Calculated properties

* orthorhombic ordered Cd0.5Hg0.5Te(110) slab [No. 26], 8.0 Å thin film: DFT (r2SCAN) electron affinity 4.0 eV
* tetragonal P2S6Zr [No. 84]: DFT (r2SCAN) static dielectric constant 9
* monoclinic Ge2N4Sn [No. 11]: HSE06@PBE computed smallest direct gap 2.527 eV
* wurtzite zinc sulphide(10-10) slab, 9.8 Å thin film: PET-OMAD-S (machine-learned potential) surface energy 0.5 J/m2
* monoclinic zirconium dioxide: DFT (LDA) computed band gap 3.5 eV [measured: band gap = 5.5 eV]
* tetragonal barium aluminum tantalate (Ba2AlTaO6) [No. 123], Cd incorporated on the Al sublattice (Cd_Al), site fraction 1/4: r²SCAN+D3(BJ) (remark: doubtful: the run may have ended in a false, metastable or unconverged electronic or spin state) net spin moment of the cell 0.000 μB, largest spin moment on one atom 0.000 μB
* CsRbO2 [Imm2], (100) surface, 10.5 Å film: PBE+D3 ionization potential 2.0 eV
* tetragonal yttrium oxyiodide (YOI) [No. 129]: PBE+D3(BJ) lattice constant a 3.914 Å, lattice constant c 9.112 Å, density 5.515 g/cm³, mean distance to the nearest neighbour 2.612 Å, mean distance from Y to its 4 nearest neighbours 2.242 Å [measured: a = 3.92 Å]